* 3R-molybdenum diselenide: r2SCAN+rVV10 energy of formation -0.8 eV/atom; vs observed: MoSe2 (P63/mmc): formation enthalpy -234.2 kJ/mol (powder, 298.15 K, fluorine-combustion calorimetry)
* Y7TiGeW7O32 (P1, triclinic): r2SCAN+U density 7.08 g/cm³, energy above competing phases 100 meV/atom
* Ag2HgGeTeS3 (Cm), (001) surface: r2SCAN+rVV10 (remark: may be polar) surface energy 0.9 J/m2
* AgGaTeS (Cc, monoclinic): r2SCAN+rVV10 density 5.53 g/cm³, energy above competing phases 27 meV/atom, cohesive energy 3.38 eV/atom
* copper niobium oxide (CuNbO3) (C2/m, monoclinic): r²SCAN calculated band gap 1.2 eV; vs observed: band gap 2.0 eV
* niobium fluoride (Nb3F7) (Cmce, orthorhombic): r2SCAN+rVV10 shear modulus 23 GPa, Young's modulus 59 GPa
* orthorhombic LuAP: r²SCAN density 8.37 g/cm³, energy above competing phases 8 meV/atom, cohesive energy 6.90 eV/atom; vs observed: density 8.4 g/cm³ (298 K, Ce-activated)
* AlTi2Se4 (C2/m): r2SCAN+rVV10 density 5.33 g/cm³, energy above competing phases 63 meV/atom, cohesive energy 4.65 eV/atom, states at Fermi level 0.31 per eV per atom
* Ti4Au2SiC2 (R3m), (0001) surface: RPBE adsorption energy of O by RPBE 2.55 eV
* iron titanium molybdenum sulfide (FeTiMo15S31) (P1, triclinic), (001) face: RPBE adsorption energy of OH by RPBE 0.07 eV
* Rb6Cu3MnTa2Se4S8(031) (Fddd, orthorhombic): r²SCAN surface energy 0.2 J/m2
* intermetallic Ba3La13Bi12 (R3, rhombohedral): r2SCAN+rVV10 largest atomic moment 0.32 μB, magnetisation 0.10 T, size of the spin polarisation at Fermi level 59 %, lead of parallel spins over the best other order 22 meV per magnetic atom
* intermetallic Mn2Co3Al(131) (Cmmm, orthorhombic): r²SCAN work function 4.6 eV
* barium ruthenium oxide (Ba8Ru7O24) (P3m1, trigonal): r²SCAN energy of formation -2.1 eV/atom
* silver bismuth arsenide (Ag7Bi8As9) (Pm, monoclinic): r2SCAN+rVV10 density 8.82 g/cm³, energy above competing phases 31 meV/atom, cohesive energy 2.92 eV/atom, states at Fermi level 0.12 per eV per atom
* yttrium hafnium platinum germanide (YHf6Pt7Ge7) (R3, rhombohedral), neutral vacant Hf site: r²SCAN change of the net moment by a vacancy 0.00 μB